1. SrMg3O4 (Cmmm): PET-OMAD-S (machine-learned potential) mean atomic volume 11.3 Å^3/atom
2. YbAgSb (F-43m): PET-OMat-S (machine-learned potential) mean atomic volume 25.2 Å^3/atom [experiment: YbAgSb (Pnma): volume = 24.57 Å³/atom (diffraction)]
3. CsInBr2 (C2/c): DFT (r2SCAN) mean atomic volume 42.3 Å^3/atom
4. NbPt2 (Fd-3m): SG4 mean atomic volume 16.2 Å^3/atom [experiment: NbPt2 (Immm): volume = 15.60 Å³/atom (diffraction)]